Simulation summary

With r2SCAN meta-GGA, we obtain for RuCoAl₂ [P4/mmm] (-0.8% biaxial strain in the (001) plane) an atomic volume of 12.2 Å3/atom.

Calculations on Hf₄CP₄ [I4/mmm] with PET-OMat-S (machine-learned potential) yield an atomic volume of 23.7 Å3/atom.

Calculations on BeGeS₃ [R3m] with PBE+D3(BJ) yield an atomic volume of 18.6 Å3/atom.

Calculations on ordered GaSb₀.₇₅As₀.₂₅ [P-43m] (-2% uniaxial strain along [001]) with DFT-LDA yield an atomic volume of 26.2 Å3/atom.

Calculations on NbTiSi₄ [C2/m] (-0.75% biaxial strain in the (001) plane) with DFT (PBEsol) yield an atomic volume of 14.3 Å3/atom.

With DFT-LDA, we obtain for cubic perovskite potassium magnesium fluoride an atomic volume of 11.9 Å3/atom. In the lab, it shows a volume of 12.67 Å³/atom (diffraction).

With PET-OMAD-S (machine-learned potential), we obtain for Ba₂YTi₃O₈ [P4/mmm] an atomic volume of 12.6 Å3/atom.

With PET-MAD-S 1.6 (machine-learned potential), we obtain for Sn2GeSi [P-4m2] (at 4.5 GPa) an atomic volume of 26.2 Å3/atom.

With DFT (PBEsol), we obtain for TiTa₆ [R-3] an atomic volume of 17.5 Å3/atom.

Calculations on PtAgCu2 [Pmm2] with EAM (force field) yield an atomic volume of 13.6 Å3/atom.

With DFT (PBE), we obtain for PdCuTi₄ [P4/mmm] an atomic volume of 18.4 Å3/atom.

Calculations on gallium bismuthide [P6₃/mmc] with DFT (PBEsol) yield an atomic volume of 25.7 Å3/atom.

With DFT (PBE), we obtain for hexagonal YH₃O₃ an atomic volume of 8.8 Å3/atom. When YH3O3 (P63/m) is measured, the volume is 8.59 Å³/atom (diffraction).

With DFT (PBEsol), we obtain for KCuH₂O₂ [Pm] an atomic volume of 11.6 Å3/atom.

Calculations on IrPtNi2Si4 [Pm] (+1% uniaxial strain along [001]) with r2SCAN meta-GGA yield an atomic volume of 13.5 Å3/atom.

With rev-vdW-DF2, we obtain for phosphorus trioxide [Fd-3m] an atomic volume of 16.6 Å3/atom. As measured, P2O3 (P21/m) has a volume of 16.60 Å³/atom (diffraction).